cubic perovskite strontium metagermanate | DD-r2SCANH with spin-orbit coupling | computed band gap 3.01 eV [expt.: band gap = 2.7 eV (cubic perovskite)]
LuHf2ZrN5 (Cm) | DD-r2SCANH with spin-orbit coupling | computed band gap 2.98 eV
TlMg2AlTe4 (I-42m) | HSE06 hybrid DFT | computed band gap 1.63 eV
Ag3TaS4 (P-43m, #215) | HSE06 hybrid DFT | computed band gap 2.75 eV
PbO (plumbous oxide) (I41/a, #88) | HSE06 hybrid DFT | computed band gap 3.16 eV [expt.: PbO (phase not stated): band gap = 2.8 eV]
NaGdGe38Se8S32 (P-1, #2) | r2SCAN meta-GGA | computed band gap 0.49 eV
RhPd3In3Ga (P4/nmm) | r2SCAN meta-GGA | computed band gap 0.00 eV
BaPa2O6 (P-31m, #162) | DD-r2SCANH with spin-orbit coupling | computed band gap 6.23 eV
Ca2SnSe3 (C2/m, #12) | r2SCAN meta-GGA | computed band gap 2.13 eV
Hf3Co2CuInSb2 (P3m1, #156) | r2SCAN meta-GGA | computed band gap 0.83 eV
Cs2NdDySe2S2 (Pm, #6) | HSE06 hybrid DFT (remark: 4f levels left out) | computed band gap 2.67 eV
AcRu2Ge2 (P4/nmm, #129) | r2SCAN meta-GGA | computed band gap 0.00 eV
CdBeSe2 (Pna21, #33) | HSE06 hybrid DFT | computed band gap 2.87 eV
HgBe3Te4 (I-42m) | HSE06 hybrid DFT | computed band gap 1.93 eV
Hf2NiSi4SbTe (Cmmm) | r2SCAN meta-GGA | computed band gap 0.00 eV
LaIr2Ge2 (I4/mmm, #139) | r2SCAN meta-GGA | computed band gap 0.00 eV [expt.: LaIr2Ge2 (P4/nmm): band gap = 0 eV (a metal, no gap)]
2H-lanthanum(II) bromide | r2SCAN+D4 | computed band gap 0.91 eV
Be2GeSiAs4 (Pc, #7) | r2SCAN+rVV10 | computed band gap 0.97 eV
BaCu2O4 (I41/a) | DD-r2SCANH with spin-orbit coupling | computed band gap 2.08 eV
Y16AuGa15O48 (P-1, #2) | r2SCANh | computed band gap 2.30 eV
Sr5Cu6O8 (Im-3m, #229) | HSE06 hybrid DFT | computed band gap 3.08 eV
BaSiP2 (C2/c) | r2SCANh | computed band gap 1.63 eV
Li4MgGe2Se7 (Cc) | HSE06 hybrid DFT | computed band gap 2.91 eV
Bi2O3 (bismuth sesquioxide) (P4/nmm, #129) | HSE06+D3 | computed band gap 1.03 eV [expt.: Bi2O3 (phase not stated): band gap = 2.8 eV (300 K, direct)]